K3LaTe2O9 (P63/mmc): theory against experiment

Volume: measured: 15.92 Å³/atom (153 K, diffraction) | calculated: r2SCAN 16.09 Å³/atom